Computed values

formula; symmetry; system; measured; theory; remark; computed band gap [eV]
manganese tungsten oxide; P2/c; -; -; revPBE; -; 1.56
beryllonite (sodium beryllium phosphate); -; -; -; r2SCAN; -; 6.54
alpha-anhydrous sodium tetraborate; P-1; -; -; HSEsol; -; 6.41
thallium lead triiodide; Cmcm; -; band gap 2.3 eV (indirect); revPBE; -; 2.35
B11Li6O22Rb5; C2; using the r²SCAN-relaxed structure; -; QSGW with the vertex; -; 9.28
ZnIn2Te4; I-4; on the r2SCAN+rVV10 structure; band gap 1.4 eV (indirect, photoconductivity); evGW0; -; 2.03
tantalum(V) chloride; C2/m; -; -; HSE06; -; 4.15
chalcopyrite lithium gallium ditelluride; I-42d; geometry optimized at the r²SCAN+rVV10 level; band gap 2.31 eV (chalcopyrite); B3LYP; -; 2.88
europium orthophosphate; P21/c; -; -; PBE0; -; 3.78
perovskite europium manganite; -; -; -; PBE+U; -; 0.00
Ag2I3O11V; Pbca; geometry optimized at the r²SCAN+rVV10 level; -; PBE0; -; 2.84
Li2CdGeS4; Pmn21; on the r2SCAN structure; optical gap 3.15 eV (powder, direct, diffuse reflectance); an optimally tuned hybrid with spin-orbit coupling; -; 4.28
Bi4GeTe7; P-3m1; geometry optimized at the r²SCAN+rVV10 level; band gap 0.22 eV (0 K); CAM-B3LYP; -; 2.99
Ba5Nb4O15; P-3m1; on the r2SCAN structure; band gap 3.85 eV (layered perovskite); HSE06; -; 4.15
dimercury difluoride; I4/mmm; -; -; r2SCANh; -; 2.40
rock-salt BaTe; Fm-3m; -; -; HSE06+D3; -; 2.20
cubic perovskite potassium trifluorocobaltate(II); -; -; -; B3LYP; -; 4.83
BaSnS2 (barium tin sulfide); P21/c; -; band gap 2.4 eV (monoclinic); HSE06; -; 2.25
thorianite (thorium(IV) oxide); -; using the r²SCAN-relaxed structure; band gap 5.5 eV (approximate); r2SCAN0; -; 7.17
Eu3S9Sb4; Pnma; using the r²SCAN-relaxed structure; -; HISS; -; 1.00
NaAl11O17; P63/mmc; -; band gap 6.0 eV (β-alumina); r2SCAN0; -; 7.78
Tl2BiP2S7; C2/c; on the r2SCAN+rVV10 structure; -; PBE0; -; 3.45
perrhenic anhydride; P212121; -; -; PBE0; it relaxed far from the starting structure; 5.16
ferroelectric tin hexathiohypodiphosphate; -; -; -; HSE06; it relaxed far from the starting structure; 2.92
Cs2CdGe3S8; P212121; on the r2SCAN+rVV10 structure; band gap 3.38 eV (orthorhombic); HSE06; -; 3.42
rock salt barium monoselenide; -; geometry optimized at the r²SCAN+rVV10 level; band gap 3.58 eV; LAK; -; 2.49
CsErZnTe3 (cesium erbium zinc telluride); Cmcm; geometry optimized at the r²SCAN+rVV10 level; band gap 2.12 eV (approximate value); DD-RSH-CAM; 4f levels left out; 2.44
Ag2KPS4; I-42m; using the r²SCAN-relaxed structure; band gap 2.92 eV (powder, optical absorption edge); HSE06 with spin-orbit coupling; -; 2.27
RbSb (rubidium antimonide); P212121; geometry optimized at the r²SCAN+rVV10 level; band gap 0.88 eV; HSE06; -; 1.12
β-plumbous fluoride; -; -; band gap 5.0 eV (CaF2 type, approximate); HSE06, corrected for spin-orbit coupling; -; 5.35
rock salt calcium monotelluride; Fm-3m; geometry optimized at the r²SCAN+rVV10 level; optical gap 4.1 eV; mBJ; -; 2.09
Tl2Hg3Se4; C2/c; on the r2SCAN+rVV10 structure; optical gap 1.57 eV (at an unstated temperature); G0W0@r2SCAN; -; 1.97